DFT results

At the MACE-MPA-0 (machine-learned potential) level, ZnS (P63mc) shows a V/N of 20.2 Å³ per atom. In experiments on ZnS (16-layer polytype, P63mc), the volume is 19.78 Å³/atom (diffraction). At the DFT-LDA level, ScGa2 (P6/mmm, No. 191) shows a V/N of 16.6 Å³ per atom. Experimentally, ScGa2 (Imma) has a volume of 18.06 Å³/atom (diffraction). According to SOGGA, Ni7Si (Fm-3m, No. 225) (+1.2% [111] uniaxial strain) has a V/N of 10.3 Å³ per atom. At the DFT (PBEsol) level, Fe5Co2Pt (R3m, No. 160) (+3% (0001) biaxial strain) shows a V/N of 12.2 Å³ per atom. At the DFT (PBEsol) level, Cu2MgCl4 (Aem2, No. 39) (at a pressure of 1 GPa) shows a V/N of 20.7 Å³ per atom. At the PET-OMat-S (machine-learned potential) level, α-TiAu (-2% (001) biaxial strain) shows a V/N of 16.8 Å³ per atom. As measured, unstrained TiAu (Pm-3m) has a volume of 17.23 Å³/atom (diffraction). According to DFT (PBEsol), V2Ta5 (I4/mmm, No. 139) has a V/N of 16.4 Å³ per atom. According to DFT (PBEsol), Cs3SbF6 (R3) has a V/N of 23.2 Å³ per atom. According to PET-OMAD-S (machine-learned potential), Pb4SbAsBr2 (I-4m2, No. 119) (+4.5% (001) biaxial strain) has a V/N of 33.7 Å³ per atom. According to PBEsol+D3(BJ), AgBGeO4 (I-4, No. 82) has a V/N of 11.7 Å³ per atom. According to MACE-MPA-0 (machine-learned potential), InGaMgO4 (R3m, No. 160) has a V/N of 12.1 Å³ per atom. According to PET-OMat-S+D3(BJ) (machine-learned potential), fcc Kr (Fm-3m) has a V/N of 51.9 Å³ per atom. At the DFT (PBEsol) level, CrFe2Te4 (C2/m, No. 12) shows a V/N of 19.6 Å³ per atom. At the DFT (PBEsol) level, Ta2CoAl3 (P63/mmc) shows a V/N of 14.4 Å³ per atom. According to MACE-MPA-0 (machine-learned potential), Ti4GaC2S (P-6m2, No. 187) has a V/N of 13.1 Å³ per atom. At the DFT (PBEsol) level, Eu2Zn7Al (P-4m2, No. 115) (+2% [110] uniaxial strain) shows a V/N of 18.7 Å³ per atom. At the r2SCAN meta-GGA level, Sc4AuCu2Zn (R-3m, No. 166) shows a V/N of 18.0 Å³ per atom. According to PET-OMat-S (machine-learned potential), YScAlIn3Te6 (P1, No. 1) has a V/N of 32.4 Å³ per atom. According to r2SCAN meta-GGA, Cd6S5Se (R3m, No. 160) (at a pressure of 0.5 GPa) has a V/N of 25.8 Å³ per atom. At the MACE-MPA-0 (machine-learned potential) level, Sc2FeIn4Sn2 (I4/mmm) shows a V/N of 22.9 Å³ per atom. According to SCAN, indium monotelluride (Pm-3m, No. 221) has a V/N of 28.2 Å³ per atom. Experimentally, InTe (Fm-3m) has a volume of 29.22 Å³/atom (diffraction). According to DFT (PBEsol), LiLa2RuO6 (C2/m) (-2.4% biaxial strain in the (001) plane) has a V/N of 11.5 Å³ per atom. In the lab, unstrained LiLa2RuO6 (P21/c) shows a volume of 12.20 Å³/atom (diffraction). At the r2SCAN meta-GGA level, c-hafnium oxide shows a V/N of 10.8 Å³ per atom. In the lab, it shows a volume of 11.15 Å³/atom (diffraction). According to Stillinger-Weber (force field), Zn6SSe2Te3 (Pm, No. 6) has a V/N of 25.1 Å³ per atom.